Calculated properties

PdO2 (P42/mnm)
functional: MACE-MPA-0 (machine-learned potential)
cell volume per atom: 11.4 A^3/atom

GeSSe (P3m1), uniaxial strain ε = +2% along [112̄0]
functional: DFT (LDA)
cell volume per atom: 20.1 A^3/atom

HgPbSTe (P3m1)
functional: DFT-PBE
cell volume per atom: 35.9 A^3/atom

L21 AlFe₂Cr
functional: DFT-PBEsol
cell volume per atom: 11.0 A^3/atom

zinc(II) oxide (ZnO) (F4̄3m)
functional: RPBE
cell volume per atom: 12.9 A^3/atom
experiment: ZnO (P63mc): volume 11.90 Å³/atom (293 K, diffraction)

Si₂CGe (P3m1), under biaxial strain of +1% in the (0001) plane
functional: DFT-PBEsol
cell volume per atom: 15.3 A^3/atom

TeMoO₆ (Amm2), at 6 GPa
functional: DFT-PBE
cell volume per atom: 13.6 A^3/atom

FeRuBi₂O₆ (P4/mmm), at 8 GPa
functional: PET-OMat-S (machine-learned potential)
cell volume per atom: 11.5 A^3/atom

CsCl-type InRh
functional: DFT-PBEsol
cell volume per atom: 16.3 A^3/atom
experiment: volume 16.32 Å³/atom (diffraction)

WZrTe₄ (Pc)
functional: PET-MAD-S 1.6 (machine-learned potential)
cell volume per atom: 27.9 A^3/atom

ScLuSi₂O₇ (C2), under biaxial strain of +1.6% in the (010) plane
functional: MACE-MPA-0 (machine-learned potential)
cell volume per atom: 12.5 A^3/atom

hexagonal close-packed metallic rhodium
functional: revPBE
cell volume per atom: 14.3 A^3/atom
experiment: Rh (Fm-3m): volume 13.75 Å³/atom (diffraction)